Computed values

formula & space group & system & experiment & theory & remark & result \\
\hline
WMoS3Se & C2/m & two-dimensional (2D) nanosheet, 2 layers thick & - & r2SCAN+D3(BJ) & - & electron affinity 4.41 eV \\
Ru3IrCo3 & P3m1 & Fe dopant on a Co site (site 6 of 6), 16.7% Fe-doped & - & DFT-LDA & doubtful: the result may owe much to the strain of another method's geometry & net spin moment of the cell 8.869 μB; largest spin moment on one atom 2.228 μB \\
Hf6CuZn5 & C2/m & - & - & r²SCAN & - & density of states within about 0.4 eV of the Fermi level 0.641 states/eV per atom \\
Ni2AlSi3 & C2221 & - & - & HSEsol+SOC & - & density of states within about 0.4 eV of the Fermi level 0.154 states/eV per atom \\
La2In & Pnma & (001) surface, 19.5 Å film & - & HSE12 & doubtful: it includes the strain energy of another functional's geometry & surface energy 0.94 J/m2 \\
MoRh6Sn & P4/mmm & Ge dopant on a Sn site, 1-in-4 replacement & - & r2SCAN+SOC & doubtful: it includes the strain energy of another functional's geometry & substitution energy 0.23 eV \\
tetragonal SrZrO3 & I4/mcm & - & SrZrO3 (Pnma): volume = 13.79 Å³/atom (diffraction) & GGA-PBEsol & - & volume 13.7 Å³/atom \\
Y3Rh2Au3 & P-62m & - & - & PBEsol+DMFT & - & largest lasting moment of a d shell in the paramagnet 0.023 μB; largest instantaneous moment of a d shell 1.148 μB; mass enhancement of the quasiparticles 1.032 \\
TiTeSe2 & Pm & - & - & HSE06+D3(BJ) & - & calculated band gap 0.00 eV \\
LaVNiP2 & I-4m2 & (100) surface plane, 5.7 Å slab & - & r²SCAN & - & mean distance to the nearest neighbour 2.414 Å; distance between the film's outermost nuclei 3.847 Å; shortest distance between two atoms 2.204 Å \\
TiZr8 & P6/mmm & - & - & AM05 & - & energy of formation 0.02 eV/atom \\
Ni6Cu7Al & Amm2 & Au dopant on a Ni site (site 6 of 6), 16.7% Au-doped & - & BEEF-vdW & doubtful & net spin moment of the cell 0.000 μB \\